{"compound": "PdPt3Ge2Si2", "space_group": "Cc", "method": "PBE", "average DOS within approximately ±0.4 eV of the Fermi level [states/eV per atom]": 0.275, "ΔH_mix relative to Pd2GeSi (Pmn21) and Pt2GeSi (Pmn21) [meV atom⁻¹]": -13.14}
{"compound": "titanium(IV) oxide-II", "system": "neutral H_i center, supercell size: 24 atoms, chemical potential limit: O-rich", "method": "SevenNet-l3i5+D3(BJ) (machine-learned potential)", "formation enthalpy [eV]": 0.37}
{"compound": "Mg2SnGeO6", "space_group": "Cm", "method": "PBEsol", "volume per atom [A^3/atom]": 11.8}
{"compound": "CeFeNiSi", "space_group": "Cmcm", "method": "PBE", "maximum atom-resolved spin moment [μB]": 0.391}
{"compound": "dibismuth tritelluride", "space_group": "R-3m", "method": "HSE06@PBE", "theoretical band gap E_g [eV]": 0.51, "expt.": "band gap = 0.13 eV (rhombohedral tetradymite, earlier experiments)"}
{"compound": "TaWMo (100) surface", "space_group": "I4mm", "system": "slab thickness = 6.4 Å", "method": "PBEsol", "average DOS within approximately ±0.2 eV of the Fermi level [states/eV per atom]": 0.814}
{"compound": "InAlN2", "space_group": "R3m", "system": "Sn substituting for In, 1 in 7", "method": "MACE-MPA-0 (machine-learned potential)", "ΔE_sub [eV]": -0.37}
{"compound": "yttrium(III) phosphide (001) surface", "space_group": "Fm-3m", "system": "slab thickness = 16.8 Å", "method": "PBEsol", "surface energy σ [J/m²]": 0.85}
{"compound": "ordered PbSe0.5Te0.5 (11-20) surface", "space_group": "R-3m", "system": "slab thickness = 6.8 Å", "method": "LDA", "theoretical band gap E_g [eV]": 0.00, "expt.": "bulk PbSe0.5Te0.5 (alloy, Fm-3m): band gap = 0.3 eV (300 K, optical gap)"}
{"compound": "YScCo4B4", "space_group": "P4/mmm", "method": "r2SCAN+SOC", "average DOS within approximately ±0.4 eV of the Fermi level [states/eV per atom]": 0.407}
{"compound": "tetragonal hafnium(IV) oxide (100) surface", "system": "slab thickness = 8.8 Å", "method": "LDA", "E_vac − E_CBM [eV]": 2.13, "expt.": "HfO2 (phase not stated): electron affinity = 2.7 eV"}
{"compound": "Ge3Si3N8", "space_group": "Pm", "system": "neutral N vacancy (site 2 of 8), 28-atom cell", "method": "PBE", "mean outward displacement of first-shell atoms from the defect site [angstrom]": -0.065, "largest atomic shift in the host crystal [angstrom]": 0.451}